According to PET-MAD-S 1.6 (machine-learned potential), the tungsten molybdenum oxide WMoO6 [P2_1] (biaxial ε∥ = +2.4%, (001) plane) has a lowest optical phonon at the zone centre (negative if imaginary) of 59.57 cm⁻¹.
According to Tersoff (force field), SiGe [P3m1] (-0.5% uniaxial strain along [1-100]) has a lowest optical phonon at the zone centre (negative if imaginary) of 81.45 cm⁻¹.
At the PET-OMat-S (machine-learned potential) level, zinc blende CdS [F-43m] shows a volume of 26.1 Å³ per atom. When it is measured, the volume is 24.81 Å³/atom (diffraction).
According to PBEsol, Ba3ZrHf2O9 [P-3m1] has a volume of 14.5 Å³ per atom.
At the PBE+D3(BJ) level, Ga4NPAs2 [Ama2] (remark: doubtful: it includes the strain energy of another functional's geometry) shows an energy of formation of -0.27 eV per atom.
According to PBE, goethite (HFeO2) [Pnma] (+1.5% uniaxial strain along [100]) has a longest distance from Fe to its first shell of neighbours of 2.189 Å and a mean transverse strain of -0.413 %.
According to HSE06, a nanosheet of platinum zirconium titanium sulfide PtZrTiS6 (isotropic in-plane strain of +0.75%) has a calculated band gap of 1.79 eV.
According to HSE06, LaCuOSe [P4/nmm] has a calculated smallest direct gap of 2.769 eV. When it is measured, the band gap is 2.8 eV (powder, diffuse reflectance absorption edge).
According to PET-OMAD-S (machine-learned potential), the strontium calcium fluoride SrCa2F6 [I4/mmm] (+1.5% [100] uniaxial strain) has an energy relative to the unstrained cell of 0.946 meV/atom and a uniaxial stress, positive in tension of 1.400 GPa.
According to PBE, the cobalt nickel antimonide CoNiSb6 [C2/m] has a calculated band gap of 0.00 eV.
At the mBJ level, SnGeSi2O8 [Pmmm] shows a calculated smallest direct gap of 3.423 eV.
According to PBEsol, the rhodium silicide Rh3Si2 [P-3m1] (biaxial ε∥ = +2%, (0001) plane) (remark: without LO-TO splitting) has a top optical phonon of 338 cm⁻¹.
According to LDA, CsCl-type CoAl has a density of states within about 0.2 eV of the Fermi level of 0.402 states/eV per atom, a mean Fermi velocity of 3.411 10⁵ m/s and an energy relative to the Cm structure of -241.6 meV/atom.
According to PBE, TiSi2O6 [C2] (+0.75% biaxial strain in the (001) plane) has a longest distance from O to its first shell of neighbours of 1.819 Å and a strain normal to the (001) plane of -0.245 %.
At the PET-OMat-S (machine-learned potential) level, the zirconium titanium nitride Zr4TiN5 [C2/m] shows a bulk modulus of 233 GPa.
According to PBEsol, stannite-type Cu2CdSnSe4 has a lowest optical phonon at the zone centre (negative if imaginary) of 44.71 cm⁻¹.